MACE-MPA-0 (machine-learned potential) run on Hf₂Si₂SO₇ (space group Cm) finished: volume per atom = 13 Å^3/atom
DFT (r2SCAN) run on WC-type NbN, uniaxially strained by +1% along [11̄00] finished: electronic density of states near the Fermi level (within about 0.2 eV) = 0.084 states/eV per atom, strain energy = 1.651 meV per atom, axial stress under uniaxial loading (tensile positive) = 4.929 GPa
MS2 run on LiMnVF₆ (space group P4₂nm) finished: largest atomic spin magnetic moment = 4.592 μ_B
SevenNet-l3i5 (machine-learned potential) run on Zn4GeSiO8 (space group P3m1) (remark: without LO-TO splitting) finished: highest-frequency Γ mode without LO–TO splitting = 867 cm⁻¹
DFT (PBE) run on HfTa₂W₄N₇ (space group C2/m), lattice parameters set to HfTa₂Nb₄N₇ values finished: electronic density of states near the Fermi level (within about 0.4 eV) = 0.306 states/eV per atom
DFT (PBEsol) run on RuNiAl₂ (space group P4/mmm), +3% (001) biaxial strain, out-of-plane dimension fixed finished: mean distance to the closest neighbouring atom = 2.584 angstrom, shortest Ru nearest-neighbour distance = 2.581 angstrom, maximum first-shell bond length around ruthenium = 3.062 angstrom
DFT (r2SCAN) run on ordered W₀.₅Mo₀.₅S₂, two-dimensional crystal, ΔL/L0 = +2% along the in-plane direction orthogonal to a shortest lattice vector, other dimensions clamped finished: mean distance to the closest neighbouring atom = 2.411 angstrom, height difference Δz between the highest and lowest atoms = 3.093 angstrom, shortest S nearest-neighbour distance = 2.410 angstrom, maximum first-shell bond length around sulfur = 2.434 angstrom
DFT (PBEsol) run on InAlO₃ (space group P6₃/mmc), +0.5% (0001) biaxial strain (remark: without LO-TO splitting) finished: highest-frequency Γ mode without LO–TO splitting = 763 cm⁻¹
DFT (PBE) run on NbTi₂VSi₄ (space group Pmmm) finished: E_f = -0.4 eV/atom
rSCAN run on NbNi₉Zn₂ (space group P4/mmm) (remark: doubtful: it includes the strain energy of another functional's geometry) finished: E_f = -0.2 eV/atom
DFT (PBEsol) run on BAs (space group Fm3̄m) finished: density = 5.948 g cm⁻³, mean distance to the closest neighbouring atom = 2.287 angstrom, a-axis length = 4.575 angstrom, mean bond length between the B site and its 6 nearest neighbours = 2.287 angstrom [measured: BAs (F-43m): density = 5.22 g/cm³]
rev-vdW-DF2 run on In2ClI (space group Amm2) finished: E_f = -0.8 eV/atom
PET-OMat-S (machine-learned potential) run on PbSnNF, sheet, -1.2% biaxial strain in its plane (remark: doubtful: it relaxed to a cell whose proportions differ from the given one's by over 8%) finished: strain energy = 1.734 meV per atom, avg. in-plane σ2D (tension > 0) = -0.647 N/m
GW (G0W0@PBEsol) run on ZrSiC₂ (space group R3m), +1.5% (0001) biaxial strain finished: calculated VBM–CBM gap = 1.5 eV
RPBE run on RhIrO₄ (space group Pmn2₁), +2.25% axial strain along [100] at fixed cross-section finished: calculated VBM–CBM gap = 0.0 eV
DFT (PBEsol) run on cubic perovskite BaTiO₃ finished: volume per atom = 13 Å^3/atom [measured: volume = 13.14 Å³/atom (298 K, diffraction)]
PBE+D3(BJ) run on SnMoS₄ (space group P2₁/m), -1.5% (001) biaxial strain finished: volume per atom = 19 Å^3/atom
r2SCAN+D3(BJ) run on In2AlN3 (space group Cmc21), -3% uniaxial strain along [010] finished: calculated VBM–CBM gap = 1.3 eV
DFT (PBE) run on Mg₃Ni₂Ga (space group Fd3̄m) finished: magnetic moment per atom = 0.0 μB/atom
PBE+D3(BJ) run on AuI (space group P4₂/ncm), +4.5% (001) biaxial strain (remark: without LO-TO splitting) finished: highest-frequency Γ mode without LO–TO splitting = 201 cm⁻¹
hybrid DFT (HSE06) run on Sc2InGaO6 (space group R3), -3% uniaxial strain along [0001], other dimensions held finished: calculated min. direct gap = 5.141 eV
PBE+U run on SrLa₂MnO₅ (space group I4/mcm) finished: a-axis length = 6.895 angstrom, c lattice constant = 11.78 angstrom
rVV10 run on PbMgS2 (space group P-6m2) finished: density = 4.109 g cm⁻³, mean distance to the closest neighbouring atom = 2.556 angstrom, a-axis length = 4.103 angstrom, c lattice constant = 16.39 angstrom, mean bond length between the Mg site and its 3 nearest neighbours = 2.384 angstrom
DFT (PBEsol) run on ZrRu₆Si₆ (space group P6/mmm) finished: E_f = -0.5 eV/atom